Within DFT-r2SCAN, Zr3S2Se4 in P-3m1 (on the lattice of Pt3S2Se4) is found to have a density of states within about 0.2 eV of the Fermi level of 0.143 states/eV per atom. NbTa<sub>2</sub>W<sub>2</sub> in I4mm was studied in optB86b-vdW, where its density of states within about 0.2 eV of the Fermi level equals 0.864 states/eV per atom. Bi<sub>2</sub>MgNi<sub>2</sub>Y in P-3m1 was studied in DFT-HSE06, where its density of states within about 0.2 eV of the Fermi level equals 0.326 states/eV per atom, its shear modulus (Hill average) equals 30.61 GPa, its Young's modulus (Hill average) equals 81.90 GPa, its elastic constant C11 equals 143.7 GPa, its elastic constant C12 equals 81.78 GPa and its elastic constant C13 equals 52.72 GPa. Within DFT-PBEsol, AgIn<sub>5</sub>Y in P4/mmm is found to have a density of states within about 0.2 eV of the Fermi level of 0.439 states/eV per atom. Within DFT-PBEsol, CSb<sub>2</sub>Sc<sub>2</sub>Y<sub>2</sub> in I4/mmm is found to have a density of states within about 0.2 eV of the Fermi level of 0.910 states/eV per atom, a shear modulus (Hill average) of 48.33 GPa, a Young's modulus (Hill average) of 122.3 GPa, an elastic constant C11 of 175.3 GPa, an elastic constant C12 of 43.00 GPa and an elastic constant C13 of 41.16 GPa. BiIn in P4/nmm was studied in PBEsol+D3(BJ) (remark: doubtful: it relaxed to a cell whose proportions differ from the given one's by over 8%), where its density of states within about 0.2 eV of the Fermi level equals 0.291 states/eV per atom and its mean Fermi velocity equals 6.785 10⁵ m/s. Ta4Cu in Fmmm was studied in DFT-r2SCAN, where its density of states within about 0.2 eV of the Fermi level equals 0.982 states/eV per atom. Within DFT-PBEsol, CuHfInPd in F-43m (under biaxial strain of +4.5% in the (110) plane, other dimensions fixed) is found to have a density of states within about 0.2 eV of the Fermi level of 0.433 states/eV per atom, a mean Fermi velocity of 4.962 10⁵ m/s, an energy relative to the unstrained cell of 61.53 meV/atom and a mean in-plane stress, positive in tension of 11.81 GPa. Within rev-vdW-DF2, CN<sub>3</sub>Ta<sub>4</sub> in Cmm2 is found to have a density of states within about 0.2 eV of the Fermi level of 0.415 states/eV per atom. Within r²SCAN+rVV10+SOC, P<sub>4</sub>SbY<sub>5</sub> in Immm (+4.5% shear deformation between [010] and [001]) is found to have a density of states within about 0.2 eV of the Fermi level of 0.102 states/eV per atom. Within DFT (LDA), Ag<sub>4</sub>AlY in F-43m (using the YAg<sub>4</sub>In cell parameters) (remark: doubtful: the average over energy may be far from the value at the Fermi level itself, and can even change the other way) is found to have a density of states within about 0.2 eV of the Fermi level of 0.182 states/eV per atom. Within HSE12, AgRhVW in Pmmm is found to have a density of states within about 0.2 eV of the Fermi level of 0.408 states/eV per atom, a mean Fermi velocity of 6.050 10⁵ m/s, a shear modulus (Hill average) of 107.2 GPa, a Young's modulus (Hill average) of 280.8 GPa, a Poisson's ratio (Hill average) of 0.310 and a longitudinal speed of sound in a polycrystal of 5.525 km/s. Within DFT-HSE06, Ge<sub>2</sub>LaMg in P4/mmm (using the MgLaSn<sub>2</sub> cell parameters) is found to have a density of states within about 0.2 eV of the Fermi level of 0.556 states/eV per atom and a mean Fermi velocity of 6.367 10⁵ m/s. Within vdW-DF3-opt1, alpha-FeSi<sub>2</sub> (+2% [001] uniaxial strain, lateral dimensions fixed) is found to have a density of states within about 0.2 eV of the Fermi level of 0.418 states/eV per atom, a mean Fermi velocity of 2.437 10⁵ m/s, an energy relative to the unstrained cell of 6.846 meV/atom and a uniaxial stress, positive in tension of 8.745 GPa. Within WC, CsCl-type CuTi (remark: doubtful: a missing or small moment may come from starting with too little spin, or none) is found to have a density of states within about 0.2 eV of the Fermi level of 1.888 states/eV per atom and a mean Fermi velocity of 1.960 10⁵ m/s. CdHg<sub>3</sub>Rh<sub>2</sub> in Cmmm (under uniaxial strain of -1.5% in the [010] direction) was studied in DFT-PBEsol, where its density of states within about 0.2 eV of the Fermi level equals 0.377 states/eV per atom, its energy relative to the unstrained cell equals 1.185 meV/atom and its uniaxial stress, positive in tension equals -1.343 GPa. AgAlPd<sub>2</sub> in P4/mmm was studied in DFT-r2SCAN, where its density of states within about 0.2 eV of the Fermi level equals 0.284 states/eV per atom, its mean Fermi velocity equals 9.213 10⁵ m/s, its Drude plasma energy (mean over directions) equals 6.926 eV, its Drude plasma energy (in the basal plane) equals 6.370 eV, its Drude plasma energy (along c) equals 7.922 eV and its resistivity times mean free path, ρλ (mean over directions) equals 10.78 10⁻¹⁶ Ω m². Within optB86b-vdW, CaIrSn in P4/nmm ((001) in-plane biaxial strain of +1.5%) is found to have a density of states within about 0.2 eV of the Fermi level of 0.522 states/eV per atom. Within DFT-PBEsol, HfZrMoAu in P4mm (on the lattice of HfZrMoRh) is found to have a density of states within about 0.2 eV of the Fermi level of 0.742 states/eV per atom, a mean Fermi velocity of 4.306 10⁵ m/s, a Drude plasma energy (mean over directions) of 5.054 eV, a Drude plasma energy (in the basal plane) of 4.959 eV, a Drude plasma energy (along c) of 5.239 eV and a resistivity times mean free path, ρλ (mean over directions) of 9.954 10⁻¹⁶ Ω m². Experiment gives CaMn2P2 (P-3m1) an ordered moment of 4.2 μB (for Mn, give or take 0.5, at a low temperature, by neutron diffraction, on a single crystal). CaMn<sub>2</sub>P<sub>2</sub> in P-3m1 was studied in TPSS, where its density of states within about 0.2 eV of the Fermi level equals 0.608 states/eV per atom, its spin polarisation near the Fermi level equals 17.31 % and its largest spin moment on one atom equals 2.134 μB. Within DFT-HSE06, CuNiTe in F-43m (10 GPa) is found to have a density of states within about 0.2 eV of the Fermi level of 0.349 states/eV per atom and a mean Fermi velocity of 8.752 10⁵ m/s. Within DFT-PBEsol, SbGa3P2As2 in P3m1 (at 4 GPa) is found to have a density of states within about 0.2 eV of the Fermi level of 0.302 states/eV per atom. Pd<sub>3</sub>W in I4/mmm (10 GPa) was studied in DFT (LDA), where its density of states within about 0.2 eV of the Fermi level equals 0.641 states/eV per atom and its mean Fermi velocity equals 4.020 10⁵ m/s. Within DFT-PBEsol, HfRu<sub>2</sub>Ti in Fm-3m ((001) in-plane biaxial strain of +1.2%) is found to have a density of states within about 0.2 eV of the Fermi level of 0.222 states/eV per atom, an energy relative to the unstrained cell of 6.298 meV/atom and a mean in-plane stress, positive in tension of 5.396 GPa.